Computed values

SOGGA run on Ni₆Zn₂Ge (P6̄2m, #189) finished: electronic density of states near the Fermi level (within about 0.4 eV) = 0.914 states/eV per atom
HSE06 run on ordered Cd₀.₈Hg₀.₂Se (I4̄m2, #119), (100) face, 8.6 Å film finished: electron affinity χ = 4.2 eV
HSE06 run on Fe₄Pd₄Ni₅, (100)-cut slab, about 9 Å thick (on the ordered crystal's own axes), with Co for the outermost Fe (remark: doubtful: the cells may be in different spin or electronic states, so their differences needn't come from the stated change) finished: work function Φ = 4.2 eV
r2SCAN run on Sc₂CuSe (P2₁/m, #11), Te_Se defect, 1 in 8 finished: cell parameter a = 3.740 Å, b lattice parameter = 3.886 Å, c lattice constant = 10.86 Å, mean dopant–neighbour distance over the 6 closest atoms = 2.863 Å, per-atom volume change ΔV/V0 = 1.717 %
HSE06 run on SrPtGa3 (I4mm), Zn substituting for Pt, 1 in 5 finished: substitution energy = 1.6 eV
TM run on HgZn2SSe2 (Pm), neutral O interstitial, 24-atom cell, from the pure elements (remark: doubtful: it includes the strain energy of another functional's geometry) finished: E_f = -0.4 eV
HSE06 run on sodium tin bromide, Cl_Br defect (next to 3 Na and 3 Sn) in a sheet, 1 in 12 finished: electron affinity χ = 3.7 eV
PBEsol run on Y6Pb3GeSi4 (P1) finished: electronic density of states near the Fermi level (within about 0.4 eV) = 0.470 states/eV per atom, mixing enthalpy with respect to C2/m Y₃Ge₂Si₂ and C2/m Y₃Pb₂Si₂ = 14.71 meV atom⁻¹
PBEsol run on ordered In₀.₂Al₀.₈P (I4̄, #82) (remark: without LO-TO splitting) finished: maximum zone-center phonon frequency (no LO-TO splitting) = 436 1/cm
HSE06 run on pyrite-type zinc peroxide, (001) face, 7.3 Å film finished: computed bandgap energy = 3.8 eV [observed: ZnO2 (Pa-3): band gap 4.6 eV (nanostructure, optical absorption)]
HSE06 run on BaY₂Ag₃, (110)-cut slab, about 8 Å thick (on the ordered crystal's own axes), with Ca for the outermost Ba finished: work function Φ = 3.1 eV
r2SCAN+SOC run on Zr₂Nb (P4/nmm, #129), (001) face, 11.3 Å film finished: work function Φ = 3.2 eV